First-principles data

According to r2SCAN, MgHgTe2 (space group P-4m2) has a mass per unit volume of 5.758 g/cm^3, a mean NN distance of 2.810 Å, a cell length a of 4.632 Å, a cell length c of 6.454 Å and a Mg-site bond length averaged over the 4 nearest neighbours of 2.797 Å.
At the HSE06 level, Ca2AuGa3 (space group Cm) shows an E_f of -0.6 eV atom⁻¹.
At the SevenNet-0 (machine-learned potential) level, Ca2Ag2Al (space group Immm) shows a volume per atom of 24 Å³/atom.
At the LAK level, BiTe2 (space group C2/m) (remark: doubtful: it includes the strain energy of another functional's geometry) shows an E_f of -0.1 eV atom⁻¹.
According to PBEsol, PtRh2Ru (space group I-4m2) (+1.5% [001] uniaxial strain) has a lowest zone-center optical phonon frequency (negative if imaginary) of 158.5 1/cm.
According to r2SCAN, Ag2CaSi4SrZn2 (space group C222) (remark: without LO-TO splitting) has a highest Γ-point phonon frequency of 429 1/cm.
According to PBEsol, Mo2O6TiV (space group R3) ((0001)-plane biaxial strain: +1.2%) (remark: doubtful: it relaxed to a cell whose proportions differ from the given one's by over 8%) has a lowest zone-center optical phonon frequency (negative if imaginary) of 39.52 1/cm.
According to r2SCAN, MgZnSSe (space group P-4m2) (+3% biaxial strain in the (001) plane) (remark: without LO-TO splitting) has a highest Γ-point phonon frequency of 363 1/cm.
At the r2SCAN level, AlGa3NSb3 (space group Cm) shows an E_f of -0.1 eV atom⁻¹.
As measured, CdSnAs2 (I-42d) has a transverse speed of sound of 2.06 km/s and a Debye temperature of 234 K (chalcopyrite, calorimetric, 0 K value, low-temperature specific heat). At the PBEsol level, chalcopyrite cadmium tin arsenide shows an elastic modulus C44 of 31.73 GPa, a maximum zone-centre vibrational frequency of the computational cell of 222.9 1/cm, a VRH Poisson's ratio of 0.310, a polycrystalline longitudinal elastic wave velocity vl of 3.920 km s⁻¹, a S-wave velocity of the polycrystalline material of 2.056 km s⁻¹ and a Debye temperature from elastic constants of 225.4 K.
At the PET-OMAD-S (machine-learned potential) level, Pt2Si2TiZr (space group P-4m2) shows a compression modulus of 170 GPa.
According to rigid-ion Morse (force field), BaSiO3 (space group R-3m) has a volume per atom of 12 Å³/atom.
At the PBEsol level, Ba3SrHf4O12 (space group Amm2) (+2.4% biaxial strain in the (001) plane) shows a strain energy Es of 14.90 meV atom⁻¹ and an avg. in-plane stress (+ = tension) of 6.877 GPa.
According to PBEsol, BaSr2Bi2 (space group P-3m1) has a direction-averaged hole mass mh (harmonic mean) of 0.149 m₀, a GH of 12.73 GPa, an E_Hill of 32.84 GPa, an elastic modulus C11 of 51.71 GPa and an elastic modulus C12 of 20.79 GPa.
According to BEEF-vdW, Pt2Cu5Ni (space group I4/mmm) (+2% biaxial strain in the (100) plane, other dimensions held) (remark: doubtful: the average over energy may be far from the value at the Fermi level itself, and can even change the other way) has a density of states within about 0.2 eV of the Fermi energy of 0.738 states/eV per atom.
At the HSE06 level, NbPbRh (space group F-43m) shows a computed lowest direct band-gap energy E_dir of 1.652 eV.
Experiment gives MoN (P63mc) a volume of 10.01 Å³/atom (diffraction). At the LDA level, WC-type MoN (space group P-6m2) shows a volume per atom of 10 Å³/atom.
According to r²SCAN+rVV10, LiHfPtIn (space group F-43m) has a computed lowest direct band-gap energy E_dir of 2.049 eV.
According to PBEsol, Hf2N4RuZr (space group P4mm) has a mass per unit volume of 11.24 g/cm^3, a mean NN distance of 2.153 Å, a cell length a of 3.175 Å, a cell length c of 8.876 Å and a Ru-site bond length averaged over the 6 nearest neighbours of 2.231 Å.
At the HSE12 level, ZnMoN2 (space group P63/mmc) (+1% biaxial strain in the (0001) plane) shows a computed bandgap energy of 1.2 eV.
At the r2SCAN level, Sn5Se3Te2 (space group C2/m) shows an E_f of -0.3 eV atom⁻¹.
At the r2SCAN level, MgZn7Ge4 (space group P-43m) shows a computed bandgap energy of 0.0 eV.
According to r²SCAN+D4+SOC, Al8P5Sb3 (space group Pm) has a computed bandgap energy of 0.7 eV.
At the SevenNet-l3i5 (machine-learned potential) level, GeLa3Zn2 (space group P4/mmm) shows a lowest zone-center optical phonon frequency (negative if imaginary) of 49.58 1/cm.